Simulation summary

Q: What does optPBE-vdW give for ordered PbS$_{0.25}$Te$_{0.75}$ (P4/mmm, no. 123)?
A: The calculated minimum direct band gap is 0.372 eV.

Task: estimate the hybrid DFT (HSE06) result for O$_{3}$SnTa (C2, no. 5) (remark: doubtful: the gap is so narrow that the bands may be crossed or inverted).
Answer: calculated minimum direct band gap 0.292 eV

Q: What does evGW@r²SCAN give for 4H-zinc(II) sulfide (ε$_{biax}$ = +1% in the (11$\bar{2}$0) plane)?
A: The calculated minimum direct band gap is 3.865 eV and the median energy of optical transitions is 8.121 eV.
When unstrained ZnS (4H, P63mc) is measured, the band gap is 3.85 eV.

Q: What does DD-r²SCANH give for zircon-type ytterbium orthovanadate (remark: 4f levels left out)?
A: The calculated minimum direct band gap is 5.410 eV.
Measurements on it find an optical gap of 3.79 eV (at an unstated temperature, by optical absorption, on a single crystal).

Q: What does GW (G0W0@HSE06) give for Zn3InAlS6 (R3)?
A: The calculated minimum direct band gap is 3.743 eV.

Q: What does QSGW give for Cs$_{2}$O$_{4}$PTl (Imm2, no. 44)?
A: The calculated minimum direct band gap is 6.938 eV and the median energy of optical transitions is 14.00 eV.

Q: What does HSE06+D3(BJ) give for CdO$_{2}$Sn (Pmm2, no. 25) (8 GPa)?
A: The calculated minimum direct band gap is 1.356 eV.

Q: What does DD-r²SCANH give for C$_{17}$H$_{10}$FN$_{3}$O$_{2}$ (P$\bar{1}$, no. 2)?
A: The calculated minimum direct band gap is 4.200 eV.

Q: What does DSH give for C10H12As2O4 (P-1)?
A: The calculated minimum direct band gap is 6.704 eV.

Task: estimate the DD-PBE0 result for C$_{5}$H$_{7}$N$_{11}$O$_{6}$ (P$\bar{1}$, no. 2) (2 GPa).
Answer: calculated minimum direct band gap 4.406 eV

Task: estimate the DFT (r2SCAN) result for ordered Sc$_{2}$Te$_{0.5}$Se$_{2.5}$ (C2, no. 5) (under uniaxial strain of +2.4% in the [100] direction).
Answer: calculated minimum direct band gap 1.290 eV

Task: estimate the B1WC result for BGaN$_{2}$ (P$\bar{4}$m2, no. 115).
Answer: calculated minimum direct band gap 4.824 eV

Q: What does EV93 give for ytterbium(II) iodide (Pnnm, no. 58) (remark: 4f levels left out)?
A: The calculated minimum direct band gap is 4.193 eV.

Q: What does hybrid DFT (HSE06) give for CaCd$_{3}$O$_{4}$ (Cmmm, no. 65) ((001) plane strained biaxially by +1%, remaining dimensions unchanged)?
A: The calculated minimum direct band gap is 1.505 eV, the E(ε) − E(0) is 2.349 meV/atom and the average in-plane normal stress (+ tensile, − compressive) is 2.966 GPa.

Q: What does HSE06+D3(BJ) give for C$_{46}$H$_{26}$Br$_{6}$N$_{8}$O$_{12}$ (P$\bar{1}$, no. 2) (2 GPa)?
A: The calculated minimum direct band gap is 2.199 eV.

Task: estimate the hybrid DFT (HSE06) result for Rb2SCl4 (I4/mmm).
Answer: calculated minimum direct band gap 3.740 eV, Hill-averaged shear modulus G$_{H}$ 5.94 GPa, polycrystalline Young's modulus (Hill) 15.06 GPa, elastic stiffness constant C$_{11}$ 18.40 GPa, elastic stiffness constant C$_{12}$ 5.75 GPa and elastic stiffness constant C$_{13}$ 7.00 GPa

Q: What does DFT (r2SCAN) give for Ba$_{3}$O$_{9}$W$_{2}$ (R$\bar{3}$m, no. 166)?
A: The calculated minimum direct band gap is 3.129 eV.

Task: estimate the hybrid DFT (HSE06) result for Al$_{2}$As$_{2}$Ga$_{3}$InSb$_{4}$ (P1, no. 1).
Answer: calculated minimum direct band gap 1.017 eV

Q: What does hybrid DFT (HSE06) give for As$_{4}$Ga$_{4}$HgS (R3m, no. 160)?
A: The calculated minimum direct band gap is 1.149 eV.

Q: What does DD-r²SCANH give for C$_{4}$H$_{8}$N$_{2}$O$_{2}$Se (P$\bar{1}$, no. 2) (ε$_{biax}$ = -1% in the (010) plane)?
A: The calculated minimum direct band gap is 5.029 eV.

Task: estimate the rVV10 result for C$_{8}$H$_{10}$N$_{2}$ (P2$_{1}$/c, no. 14) (8 GPa).
Answer: calculated minimum direct band gap 5.170 eV

Q: What does hybrid DFT (HSE06) give for KTlCl4 (I41/a)?
A: The calculated minimum direct band gap is 3.870 eV.

Task: estimate the DFT (r2SCAN) result for Bi$_{2}$CdK$_{2}$Rb$_{2}$ (R$\bar{3}$m, no. 166) (ε$_{biax}$ = +1% in the (10$\bar{1}$0) plane).
Answer: calculated minimum direct band gap 0.742 eV

Q: What does DFT (PBEsol) give for CaCd2P2 (P-3m1) (-2% biaxial strain in the (0001) plane)?
A: The calculated minimum direct band gap is 0.869 eV.
Measurements on unstrained CaCd2P2 (P-3m1) find a band gap of 1.58 eV (powder, photoluminescence).

Q: What does GW (G0W0@r²SCAN) give for coesite (silicon dioxide) (ε$_{biax}$ = -1% in the (100) plane)?
A: The calculated minimum direct band gap is 9.354 eV and the median energy of optical transitions is 17.16 eV.
In the lab, unstrained SiO2 (P42/mnm) shows an optical gap of 8.75 eV (single crystal, 290 K, optical absorption threshold).

Task: estimate the hybrid DFT (HSE06) result for As$_{4}$Ga$_{4}$HgSe (R3m, no. 160) (under uniaxial strain of +1.2% in the [1$\bar{1}$00] direction).
Answer: calculated minimum direct band gap 0.910 eV, E(ε) − E(0) 1.031 meV/atom and σ (uniaxial, tension positive) 1.235 GPa

Q: What does hybrid DFT (HSE06) give for Sc3Ga2Al2N7 (R3m) (-1.2% uniaxial strain along [11-20])?
A: The calculated minimum direct band gap is 2.370 eV, the directionally averaged hole effective mass (harmonic mean) is 0.612 m0, the E(ε) − E(0) is 1.837 meV/atom and the σ (uniaxial, tension positive) is -5.032 GPa.

Task: estimate the HSEsol result for BBe$_{2}$HO$_{3}$ (R$\bar{3}$c, no. 167) (ε$_{biax}$ = -1.5% in the (0001) plane).
Answer: calculated minimum direct band gap 7.642 eV

Task: estimate the DFT (PBEsol) result for iron(III) antimonate (I4$_{1}$md, no. 109) (ε$_{biax}$ = +1.2% in the (001) plane) (remark: doubtful: the gap is so narrow that the bands may be crossed or inverted).
Answer: calculated minimum direct band gap 0.260 eV

Q: What does GW (G0W0@r²SCAN) give for LaO$_{6}$ScW (P312, no. 149) (constrained to the LaAlWO$_{6}$ lattice)?
A: The calculated minimum direct band gap is 5.281 eV.

Q: What does hybrid DFT (HSE06) give for SSc$_{2}$Te$_{2}$ (R$\bar{3}$m, no. 166)?
A: The calculated minimum direct band gap is 1.538 eV.

Task: estimate the optPBE-vdW result for Ca3In3Sn2VO14 (P321).
Answer: calculated minimum direct band gap 1.457 eV